DFT results

A neutral P vacancy defect (next to 3 Ga and 1 In) in In₂GaP₂As (No. 156) (24-atom supercell, elemental reference states) was studied in WC (remark: doubtful: it includes the strain energy of another functional's geometry), where its ΔE_f equals 2.52 eV.
Experimentally, SiC (3C, F-43m) has a smallest direct gap of 6.0 eV (298 K). Within LDA, 2H-SiC (P63mc) is found to have a computed direct gap E_g,dir of 3.922 eV.
Within PBE, Mo4FeCoB4 (P4/m) is found to have a density of electronic states g(E) within roughly 0.4 eV on either side of the Fermi level of 0.631 states/eV per atom, an electron spin polarization in an energy window around E_F of -8.49 % and a maximum atom-resolved spin moment of 1.888 Bohr magnetons.
Within PBEsol, a (0001)-oriented surface of chromium disilicide (CrSi₂) (No. 181) (12.6 Å slab) (remark: doubtful) is found to have a surface energy per unit area of 2.16 J m-2.
A two-dimensional structure of AgP₂BiSe₆ (No. 148) (4L) was studied in r2SCAN+D3(BJ), where its electron affinity (EA) equals 4.02 eV.
In the lab, TiO2 (anatase, I41/amd) shows an ionisation energy of 7.3 eV (valence band maximum relative to vacuum). A (110)-oriented surface of anatase titania (12.0 Å slab) was studied in r2SCAN+rVV10, where its E_vac − E_VBM equals 7.06 eV.
Measurements on undoped Ga0.25Al0.75As (alloy, F-43m) find a band gap of 2.0 eV (300 K, indirect, Schottky barrier photoresponse). Within PBEsol, a neutral As vacancy defect (next to 4 Al) in GaAl₃As₄ (No. 38) (supercell of 32 atoms) is found to have a computed width of the largest electronic gap close to E_F of 0.525 eV and a computed energy gap between occupied and unoccupied states of 0.000 eV.
Within SevenNet-l3i5 (machine-learned potential), a (010)-oriented surface of PZT 50/50 (Pb₂ZrTiO₆) (No. 38) (4.0 Å slab) is found to have a surface energy per unit area of 0.86 J m-2.
Neutral antisite Si on the Ge sublattice (site 2 of 2) in GeSiO₄ (No. 47) (supercell of 36 atoms) was studied in PBE+D3, where its computed width of the largest electronic gap close to E_F equals 2.922 eV and its computed energy gap between occupied and unoccupied states equals 2.922 eV.
Within rVV10, VMo₃S₈ (No. 6) is found to have an E_f of -0.83 eV per atom.
Within PBE, a (010)-oriented surface of Ga₂AlAs₂Sb (No. 8) (4.2 Å slab) is found to have a surface energy per unit area of 0.44 J m-2.
A two-dimensional structure of Si₃C₅ was studied in PBE, where its mean distance to the closest neighbouring atom equals 1.607 Å, its thickness excluding van der Waals radii equals 0.000 Å, its unit-cell parameter a equals 5.902 Å, its avg. distance from C to its 3 NNs equals 1.667 Å and its avg. distance from Si to its 3 NNs equals 1.777 Å.
K₂Ag₂SiGeO₆ (No. 5) was studied in PBEsol, where its avg. distance from Si to its 5 NNs equals 1.763 Å and its avg. distance from Ge to its 5 NNs equals 1.867 Å.
Within mBJ, InGaScAlO₆ (No. 8) is found to have a m_h* (harmonic average over directions) of 3.640 m_e.
Within PBE, a (001)-oriented surface of karrooite (magnesium dititanate) (15.0 Å slab) is found to have an E_vac − E_VBM of 6.12 eV.
The (010) surface of Cu2SnS3 (Cc) (17.2 Å film) was studied in PBE+D3, where its electron affinity (EA) equals 4.84 eV.
The (100) surface of RhNiAs (P4/nmm) (7.1 Å film) was studied in PBE (remark: doubtful: it includes the strain energy of another functional's geometry), where its surface energy per unit area equals 1.44 J m-2.
CoNiZrTiO₆ (No. 146) was studied in LDA, where its computed bandgap equals 0.00 eV.
Experimentally, Ni0.5Pt0.5 (alloy, Fm-3m) has an ordered moment of 0.28 μB (for Ni, magnetic diffuse neutron scattering). NiPt (No. 12) was studied in PBE, where its density of electronic states g(E) within roughly 0.4 eV on either side of the Fermi level equals 1.453 states/eV per atom, its electron spin polarization in an energy window around E_F equals -42.52 %, its maximum atom-resolved spin moment equals 0.728 Bohr magnetons, its direction-averaged Drude plasma frequency equals 6.929 eV and its ρ_0λ averaged over transport directions equals 4.939 10⁻¹⁶ Ω m².
Within PBE+U, the (100) surface of CdZn2S3 (I-4m2) (3.9 Å film) is found to have an electron affinity (EA) of 3.59 eV.
Within SevenNet-l3i5 (machine-learned potential), a neutral O vacancy defect (next to 1 Pb) in strontium orthoplumbate (Sr₂PbO₄) (No. 55) (28-atom supercell, elemental reference states) is found to have a ΔE_f of 3.10 eV.
CoAgSi₄ (No. 166) was studied in SevenNet-0 (machine-learned potential) (remark: doubtful: it relaxed to a cell whose proportions differ from the given one's by over 8%), where its elastic constant C11 equals 126.3 GPa, its elastic constant C12 equals 96.57 GPa, its elastic constant C13 equals 63.59 GPa, its elastic constant C33 equals 84.29 GPa and its elastic constant C44 equals -7.42 GPa.
Cd replacing Ga (site 2 of 2) in BaGa₂ (No. 129) (site fraction 1/16) was studied in PET-OMAD-S (machine-learned potential), where its substitutional energy equals 0.40 eV.
Al₂TeSe (No. 160) was studied in LDA, where its atomic volume equals 26.9 Å³ per atom.
Within r2SCAN+D3(BJ), a sheet of In2SeS (P-3m1) (2 layers) is found to have an electron affinity (EA) of 4.39 eV.
Sc₃InN₄ (No. 139) was studied in PBEsol, where its computed width of the largest electronic gap close to E_F equals 0.497 eV and its computed energy gap between occupied and unoccupied states equals 0.497 eV.
When Te (P3121) is measured, the ionisation energy is 4.9 eV (photoemission threshold). A (0001)-oriented surface of tellurium (Te) (No. 152) (6.0 Å slab) was studied in r2SCAN, where its E_vac − E_VBM equals 5.85 eV.
ZrSnHf₄O₁₂ (No. 23) was studied in mBJ (remark: doubtful), where its m_h* (harmonic average over directions) equals 3.284 m_e.
A (100)-oriented surface of ZrTiSi₂ (No. 31) (3.7 Å slab) was studied in optB88-vdW (remark: doubtful: it includes the strain energy of another functional's geometry), where its surface energy per unit area equals 1.97 J m-2.
HfZr₂TiS₄O₄ (No. 5) was studied in WC, where its m_h* (harmonic average over directions) equals 0.325 m_e.
marcasite-type iron diphosphide (No. 58) was studied in HSEsol, where its computed direct gap E_g,dir equals 1.782 eV.
In the lab, bulk LaCl3 (P63/m) shows an optical gap of 6.53 eV (10 K, luminescence excitation spectrum). A (0001)-oriented surface of hexagonal lanthanum(III) chloride (4.3 Å slab) was studied in HSE06, where its computed bandgap equals 6.62 eV.